First-principles data

Task: estimate the SCAN result for rock-salt AlP (Fm3̄m, #225).
Answer: DOS near EF (about ±0.4 eV) 0.267 states/eV per atom

Task: estimate the DFT-PBE result for MnCoPt₂Pd₂Ni₂ (Pmmm, #47) (1:1 superlattice) (remark: doubtful: it includes the strain energy of another functional's geometry).
Answer: E_form -0.09 eV/atom

Task: estimate the DFT-PBEsol result for Hf₂GeSiO₈ (I4̄, #82).
Answer: E_form -3.00 eV/atom

Q: What does HSEsol give for ScAlIn₂N₄ (P2/m, #10) (1:1 superlattice)?
A: The theoretical Eg is 1.82 eV.

Q: What does MACE-MPA-0 (machine-learned potential) give for Mg₂CdAsP (P4̄m2, #115) (2:2 superlattice)?
A: The GH is 25.03 GPa, the VRH-averaged elastic modulus E is 65.54 GPa, the c11 is 98.25 GPa, the c12 is 32.60 GPa, the c13 is 36.98 GPa and the c33 is 106.5 GPa.

Task: estimate the Stillinger-Weber (force field) result for CdHgZn₂Se₂Te₂ (Pm, #6) (1:1 superlattice).
Answer: GH 23.42 GPa, VRH-averaged elastic modulus E 61.35 GPa, isotropic Poisson ratio (VRH) 0.310, longitudinal sound velocity vl (polycrystalline) 3.669 km s⁻¹, transverse sound velocity vt of the polycrystalline aggregate 1.925 km s⁻¹ and θD from the mean sound velocity 210.7 K

Q: What does WC give for TaSnS₂ (P6₃/mmc, #194)?
A: The DOS near EF (about ±0.4 eV) is 0.295 states/eV per atom.

Q: What does DFT-PBEsol give for SnPbSi₄Ge₆ (Pmm2, #25) (1:1 superlattice)?
A: The E_form is 0.09 eV/atom.

Q: What does DFT-PBE give for Co2AgZn (C2/m)?
A: The net spin moment is 0.76 μB/atom.

Q: What does DFT-r2SCAN give for NiPtAg₂Cu₄ (P4/mmm, #123) (1:1 superlattice) (remark: doubtful: it includes the strain energy of another functional's geometry)?
A: The E_form is 0.06 eV/atom.

Task: estimate the DFT-PBEsol result for In₂AlGaO₆ (P3̄m1, #164) (2:2 superlattice).
Answer: me* 0.26 mₑ

Task: estimate the DFT-r2SCAN result for ordered Cd₀.₅Hg₀.₅As₂ (F222, #22) (1:1 superlattice).
Answer: theoretical Eg 0.00 eV

In the lab, TaPbS2 (P63/mmc) shows a = 3.32 Å (hexagonal).
Task: estimate the DFT-PBEsol result for TaPbS₂ (P6₃/mmc, #194).
Answer: density 8.847 g cm⁻³, mean distance to the closest neighbouring atom 2.571 Å, a-axis length 3.323 Å, cell parameter along the c axis 17.76 Å and average distance from Pb to its 2 nearest neighbors 2.895 Å

Task: estimate the DFT-PBE result for InGaO₃ (R3c, #161).
Answer: E_form -1.66 eV/atom

Q: What does DFT-PBEsol give for CsLuS2 (R-3m)?
A: The directional harmonic mean hole mass ⟨1/mh*⟩⁻¹ is 0.485 mₑ.

Q: What does SevenNet-l3i5+D3(BJ) (machine-learned potential) give for a sheet of NiBr2 (two layers, parallel, Br over a deeper Br)?
A: The interlayer binding energy of the bilayer is 0.249 J m⁻².

Q: What does revPBE give for Ta₂Mo₂CN (P2/m, #10)?
A: The DOS near EF (about ±0.4 eV) is 0.501 states/eV per atom.

Task: estimate the DFT-PBE result for MgCdO2 (Cm).
Answer: E_form -1.81 eV/atom

Task: estimate the DFT-PBE result for In₂Al₂SbAs₂P (Pmm2, #25) (3:3 superlattice).
Answer: V/N 27.1 Å^3/atom

Task: estimate the DFT (LDA) result for a 2D slab of ordered In₀.₅Ga₀.₅S (remark: doubtful).
Answer: ionization potential 6.40 eV

Q: What does DFT-PBE give for NiPtFe₂ (P4/mmm, #123) (2:2 superlattice)?
A: The density is 11.91 g cm⁻³, the mean distance to the closest neighbouring atom is 2.573 Å, the a-axis length is 2.654 Å, the cell parameter along the c axis is 14.48 Å, the average distance from Ni to its 12 nearest neighbors is 2.568 Å and the average distance from Pt to its 12 nearest neighbors is 2.678 Å.

In the lab, HfN (Fm-3m) shows a volume of 11.53 Å³/atom (diffraction).
Task: estimate the DFT (LDA) result for rock-salt HfN (Fm-3m).
Answer: V/N 11.1 Å^3/atom

Measurements on MgSnO3 (phase not stated) find an optical gap of 3.38 eV (film, direct allowed, spray-deposited from 1:1 Mg:Sn solution, annealed at 500 C, Tauc plot).
Task: estimate the PBE0@PBE result for MgSnO₃ (Cm, #8).
Answer: theoretical Eg 4.06 eV

Task: estimate the DFT-PBEsol result for TiSiC2 (P63mc).
Answer: a-axis length 3.174 Å, cell parameter along the c axis 10.65 Å, density 3.572 g cm⁻³, mean distance to the closest neighbouring atom 1.931 Å and average distance from Ti to its 4 nearest neighbors 2.012 Å

Q: What does DFT-PBEsol give for ThAg₂ (P6/mmm, #191)?
A: The DOS near EF (about ±0.4 eV) is 0.684 states/eV per atom, the GH is 40.84 GPa, the VRH-averaged elastic modulus E is 107.6 GPa, the c11 is 178.2 GPa, the c12 is 83.80 GPa and the c13 is 63.86 GPa.

Q: What does DFT-PBEsol give for hexagonal FeTe (P6₃/mmc, #194)?
A: The E_form is -0.01 eV/atom.

Q: What does HSE03 give for a 2D slab of PbI₂ (bilayer, 180° twist, I above subsurface I)?
A: The theoretical Eg is 2.99 eV.

Task: estimate the DFT-r2SCAN result for Li₂AgSb (F4̄3m, #216).
Answer: E_form -0.53 eV/atom

Task: estimate the DFT (LDA) result for a 2D slab of MoTe₂ (bilayer, 180° twist, Te on top of Mo).
Answer: E_vac − E_CBM 4.12 eV

Task: estimate the DFT-PBE result for PdPtCd₄Zn₂ (Pmm2, #25) (2:2 superlattice).
Answer: average distance from Pd to its 12 nearest neighbors 2.920 Å

Q: What does revPBE+D3(BJ)+SOC give for a sheet of CdI2 (two layers, turned 180°, I over a deeper I)?
A: The theoretical direct band gap is 2.344 eV.

Q: What does TPSS give for BaSrZrSnO₆ (Pmmm, #47) (1:1 superlattice)?
A: The directional harmonic mean hole mass ⟨1/mh*⟩⁻¹ is 1.155 mₑ.